First-principles data

Compound & Symmetry & System & Method & Remark & Result & experimental value \\
\hline
Li$_{2}$B$_{2}$S$_{5}$ & Cmcm, no. 63 & - & r2SCAN+rVV10 & - & volume 19.2 Å³ per atom & volume = 19.45 Å³/atom (diffraction) \\
gamma-TiCu & P4/nmm & - & r²SCAN & - & shear modulus 67 GPa; Young's modulus E 175 GPa & TiCu (amorphous): Young's modulus = 100 GPa \\
V$_{4}$Mo$_{2}$O$_{13}$ & P1, no. 1 & - & r2SCAN+U & the magnetic order is undecided & net magnetization 0.32 μB/atom & - \\
B2 TaW & - & (110)-oriented surface & r²SCAN & - & electron work function 4.85 eV & - \\
BaCeO$_{3}$ & Pnma, no. 62 & - & HSE06, with a core hole & - & spread of O 1s binding energies across sites (HSE06) 0.05 eV & - \\
CdZn$_{4}$Se$_{5}$ & I$\bar{4}$m2, no. 119 & - & HSEsol & without LO-TO splitting & highest Γ-point phonon frequency 243 cm-1 & - \\
Cr2TiS4 & C2/m & - & r²SCAN & - & shear modulus 55 GPa; Young's modulus E 133 GPa & - \\
Ruddlesden-Popper Ba$_{2}$SnO$_{4}$ & I4/mmm, no. 139 & - & the Bethe-Salpeter equation for an X-ray absorption spectrum (on r2SCAN's bands) & at one of O's 2 sites & Bethe–Salpeter O 1s photoabsorption cross section at the lowest-energy peak 1.63 Mb & - \\
Li$_{2}$BaMnV$_{2}$O$_{8}$ & P$\bar{3}$, no. 147 & - & r2SCAN+U & the magnetic order is undecided & max. atomic moment 4.22 Bohr magnetons; saturation magnetisation μ_0M_s 0.00 T; energetic preference for ferromagnetism over the lowest-lying alternative ordering 0.0 meV per magnetic atom & - \\
IrGa$_{2}$ & Fm$\bar{3}$m, no. 225 & - & a learned potential, harmonic, on a structure that the potential relaxed and DFT didn't & - & lowest zone-center optical phonon frequency (MLIP, imaginary shown as negative) 170 cm-1; highest zone-centre mode wavenumber from an ML force field neglecting LO/TO splitting 194 cm-1; minimum phonon frequency over cell-doubling q-points with a machine-learned interatomic potential (negative values denote imaginary frequencies) 36 cm-1; frequency of the most unstable phonon mode with a machine-learned interatomic potential (negative, or 0 if all modes are stable) 0 cm-1; upper limit of the phonon spectrum predicted by an ML potential 216 cm-1; MLIP-predicted mean phonon wavenumber 141 cm-1 & - \\
melilite Sr$_{2}$CoSi$_{2}$O$_{7}$ & - & - & r2SCAN+U & - & D$_{calc}$ 4.01 g/cm³; energy relative to competing phases -17 meV per atom & - \\
Ag$_{2}$InGaS$_{4}$ & I$\bar{4}$, no. 82 & - & HSE06 & - & a-axis lattice thermal conductivity at room temperature (BTE, HSE06) 1.44 W/mK; phononic thermal conductivity κ$_{ph}$ parallel to the crystallographic b axis at room temperature from the BTE at the HSE06 level 1.44 W/mK; c-axis lattice thermal conductivity at room temperature from the Boltzmann transport equation with HSE06 1.31 W/mK; Λ$_{50}$ at room temperature (phonon BTE, HSE06) 52.4 nm; mean lattice contribution to the thermal conductivity at room temperature with all elements monoisotopic (Boltzmann equation, HSE06) 1.40 W/mK; 4-phonon scattering normalised by total scattering for heat-transporting modes at room temperature (phonon Boltzmann equation, HSE06 hybrid DFT) 28.0 % & - \\
Sr$_{2}$GeO$_{4}$ & Fd$\bar{3}$m, no. 227 & - & HSE06 with independent particles & - & Abbe number from the HSE06 band structure 38.8; HSE06 high-frequency dielectric constant in the independent-particle approximation 3.11; α at 193 nm based on the HSE06 electronic structure 7.59 per μm & - \\
KNa$_{8}$Tl$_{4}$ & I4/mmm, no. 139 & - & the Boltzmann equation for a metal (on r2SCAN's electron-phonon coupling, with PBEsol's spin-orbit correction) & - & r2SCAN electron mean free path at room temperature, including any spin-orbit correction 5.9 nm; intrinsic (phonon-limited) resistivity ρ$_{e}$-ph at room temperature (r²SCAN plus SOC correction, if any) 44.78 μΩ-cm; r2SCAN square-wire resistivity ρ (w = 8 nm, T = 300 K, any SOC correction included) 40.1 μΩ-cm; τ$_{Drude}$ (300 K, r2SCAN, SOC-corrected where applicable) 7.4 fs; ρ$_{max}$/ρ$_{min}$ over directions (r2SCAN, SOC-corrected where applicable) 2.35; lowest principal value of ρ$_{e}$-ph at room temperature from r2SCAN with any correction for spin-orbit interaction 27.65 μΩ-cm & - \\
inverse spinel Zn$_{2}$SnO$_{4}$ & Imma, no. 74 & plane: (1 0 0), donors: 5, acceptors: 5, bias: 0.3, permittivity: 2.8 & HSE06 with spin-orbit coupling & - & calculated smallest vertical gap relative to the band gap E$_{g}$ 0.00 eV; n-side electron DOS mass 0.27 m_e & - \\
Sr$_{4}$CaO$_{5}$ & I4/m, no. 87 & - & Boltzmann equation in r2SCAN & - & mean relative phonon linewidth at 600 K (BTE, r2SCAN) 9.56 % & - \\
Ti$_{3}$PdC$_{2}$ & P6$_{3}$/mmc, no. 194 & element: Pd, at: M & r2SCAN, harmonic & - & r2SCAN frequency of the lowest optical mode at Γ (negative values denote imaginary frequencies) 43 cm-1; highest zone-centre mode frequency from r²SCAN, neglecting LO–TO splitting 656 cm-1; lowest cell-doubling phonon frequency (r2SCAN, negative if imaginary) 25 cm-1; r2SCAN most negative phonon frequency (0 if no imaginary modes) 0 cm-1; phonon cutoff frequency from r2SCAN 700 cm-1; mean vibrational frequency from the r²SCAN functional 356 cm-1 & - \\
Pr4SiSe3 & I4/mmm & - & phonons alone in r2SCAN, at 300 K & - & r2SCAN electron mean free path at room temperature, including any spin-orbit correction 8.2 nm; ρ$_{ph}$(300 K) 26.93 μΩ-cm & - \\
Mg$_{2}$BiN & R$\bar{3}$m, no. 166 & - & r²SCAN & - & shear modulus 38 GPa; Young's modulus E 98 GPa & - \\
Ca$_{3}$AlAs$_{3}$ & Pnma, no. 62 & - & r²SCAN & - & volume 24.6 Å³ per atom & - \\
RbMo3Br7 & Cc & - & r2SCAN+U+rVV10 with independent particles and r2SCAN+U+rVV10's gap, where absorption reaches 1 per μm & - & absorption onset (α = 1 μm⁻¹) 2.89 eV & - \\
Li4Mn3O8 & R-3m & - & Boltzmann equation in r2SCAN+U & - & κ$_{C}$/(κ$_{P}$ + κ$_{C}$) at room temperature (r2SCAN+U phonon BTE) 4.59 %; average frequency-normalised phonon broadening at room temperature from r2SCAN+U Boltzmann transport calculations 2.42 % & - \\
Sr2Zn3In & Cm & - & r²SCAN & - & volume 25.3 Å³ per atom & - \\
CsMgP & P4/nmm, no. 129 & - & HSEsol & - & formation energy from the elements -0.73 eV/atom & - \\